Calculated properties

compound & symmetry & system & method & remark & result & measured \\
\hline
Ta$_{3}$S$_{4}$ & P$\bar{3}$m1, no. 164 & - & r2SCAN+rVV10 & - & volume 17.0 Å³/atom & - \\
BaAgPb & P$\bar{6}$m2, no. 187 & - & r2SCAN & - & bulk modulus 35 GPa & - \\
Cs5FeO3I & Amm2 & - & PBE & - & energy of formation -1.25 eV/atom & - \\
BaGeO$_{2}$(OH)$_{2}$ & Fdd2, no. 43 & - & HSE06 & - & calculated band gap 5.77 eV & - \\
CePt4Al4 & P63/mmc & - & r2SCAN & - & volume 17.7 Å³/atom & - \\
CuF$_{3}$ & I4/mcm, no. 140 & - & r2SCAN & - & net moment 0.00 μB/atom & - \\
Y$_{4}$BiO$_{4}$Br & Imma, no. 74 & - & r2SCAN & - & energy of formation -3.14 eV/atom & - \\
Li$_{3}$Hf$_{3}$N$_{5}$ & R3m, no. 160 & - & r2SCAN & - & net moment 0.00 μB/atom & - \\
Rb4MgI6 & Im-3m & - & r2SCAN+rVV10 & - & density 3.51 g/cm³; energy above competing phases 56 meV/atom; cohesive energy 2.79 eV/atom & - \\
Na$_{3}$Co$_{2}$SbO$_{6}$ & C2/m, no. 12 & - & r2SCAN & - & largest atomic moment 2.58 μB; lead of parallel spins over the best other order -249 meV per magnetic atom & ordered moment 1.79 μB (for Co, 1.5 K, neutron powder diffraction) \\
CrVO$_{3}$ & R3c, no. 161 & - & PBE & - & largest atomic moment 2.11 μB; magnetisation 0.24 T; size of the spin polarisation at Fermi level 100 %; lead of parallel spins over the best other order -160 meV per magnetic atom & - \\
Na$_{2}$Mg$_{6}$O$_{7}$ & R$\bar{3}$m, no. 166 & - & r2SCAN & - & energy of formation -2.54 eV/atom & - \\
BaSrSn & Pnma, no. 62 & - & PBE & - & net moment 0.00 μB/atom & - \\
Cs2Zn3Se4 & Ibam & - & HSE06 & - & volume 29.4 Å³/atom & - \\
RbFeMoF$_{6}$ & I$\bar{4}$m2, no. 119 & - & r2SCAN+U & - & energy of formation -2.78 eV/atom & - \\
Cu$_{3}$PdO$_{4}$ & P2/c, no. 13 & - & r2SCAN & - & volume 11.2 Å³/atom & - \\
NiBe$_{4}$B & R3m, no. 160 & - & r2SCAN & - & energy of formation -0.18 eV/atom & - \\
Ba2ZrSi2O8 & P4bm & - & G0W0 with the Bethe-Salpeter equation (from r2SCAN) & - & calculated optical gap by G0W0 and the Bethe-Salpeter equation 6.11 eV; energy of the lowest direct exciton by G0W0 and the Bethe-Salpeter equation 6.14 eV; calculated binding energy of the exciton that the optical gap counts 0.98 eV & - \\
LiNi3H4 & Pm-3m & - & r2SCAN & - & energy of formation -0.14 eV/atom & - \\
CuTiBr$_{4}$ & P2$_{1}$, no. 4 & - & r2SCAN+U+rVV10 & the magnetic order is undecided & net moment 0.17 μB/atom & - \\
CaBe$_{2}$N$_{2}$ & P$\bar{3}$m1, no. 164 & compare: structure & PBEsol & - & volume in PBEsol 8.99 Å³ per atom; formation energy in PBEsol -1.130 eV per atom & CaBe2N2 (I4/mcm): volume 10.64 Å³/atom (diffraction) \\
Lu3O4Cl & Cm & - & r2SCAN & - & calculated band gap 4.29 eV & - \\
AgAl2Cl7 & Cc & - & HSE06 & - & calculated least direct gap 5.18 eV & - \\
Na$_{2}$Ir$_{2}$SnC & Immm, no. 71 & - & r2SCAN & - & density 7.34 g/cm³; cohesive energy 4.47 eV/atom; states at Fermi level 0.41 per eV per atom & - \\
Li3Rh3O8 & R-3m & - & HSE06 & - & calculated band gap 0.00 eV & - \\
half-Heusler YNiBi & F-43m & compare: mixture & PBEsol & - & volume in PBEsol 21.75 Å³ per atom; formation energy in PBEsol -0.735 eV per atom & - \\
Mn(NH$_{3}$)S & P2$_{1}$/m, no. 11 & - & r2SCAN & - & net moment 0.00 μB/atom & - \\
Cd$_{3}$PI$_{3}$ & Pm, no. 6 & - & HSE06 & - & calculated band gap 2.25 eV & - \\
LiMnCrO$_{4}$ & Imma, no. 74 & start: r²SCAN & G₀W₀@r2SCAN & - & band gap by G0W0 from r2SCAN 2.10 eV; least direct gap within one spin by G0W0 from r2SCAN 2.11 eV; splitting of the conduction edge between the spins by G0W0 from r2SCAN 0.00 eV; splitting of the valence edge between the spins by G0W0 from r2SCAN 0.00 eV & - \\
Tl$_{2}$Au$_{2}$ThTe$_{4}$ & C2/m, no. 12 & - & r2SCAN+rVV10 & - & net moment 0.00 μB/atom & - \\
KO$_{3}$ & Imm2, no. 44 & - & r2SCAN & - & density 1.95 g/cm³; energy above competing phases 61 meV/atom; cohesive energy 3.00 eV/atom & - \\
La$_{2}$PdPtBi$_{2}$ & P$\bar{4}$m2, no. 115 & - & HSE06 & - & energy of formation -1.23 eV/atom & - \\